Calculated properties

Crystal	Symmetry	Case	Method	Remark	Result	lab value
Ga3In2Bi3Sb2	C2, no. 5	-	DFT-r2SCAN	-	theoretical VBM–CBM gap 0.00 eV	-
Nb2Ru3Co	R-3m, no. 166	-	DFT-PBEsol	-	volume 14.4 Å3/atom	-
Zr3Ti3Ge2P	P-62m	-	DFT (LDA)	-	electronic DOS in a window of about ±0.2 eV centered on the Fermi energy 0.376 states/eV per atom	-
ZrTaV2Ge2	P4mm, no. 99	-	WC	-	electronic DOS in a window of about ±0.2 eV centered on the Fermi energy 0.435 states/eV per atom	-
Ga5N2As3	R3m	at 6 GPa	MACE-MPA-0 (machine-learned potential)	-	lowest zone-center optical phonon frequency (negative if imaginary) 38.24 cm-1	-
lithium tetrabromozincate (Li2ZnBr4)	I-4, no. 82	-	SevenNet-l3i5 (machine-learned potential)	-	volume 28.7 Å3/atom	Li2ZnBr4 (Pnma): volume 24.79 Å³/atom (diffraction)
TiRhCuSn	F-43m	-	DFT-HSE06	doubtful: the gap is so narrow that the bands may be inverted	electron effective mass m* 1.17 m₀	-
ordered InP0.2As0.6Sb0.2	R3m, no. 160	-	DFT-r2SCAN	without LO-TO splitting	highest phonon wavenumber at q = 0 (without LO–TO splitting) 309 cm-1	-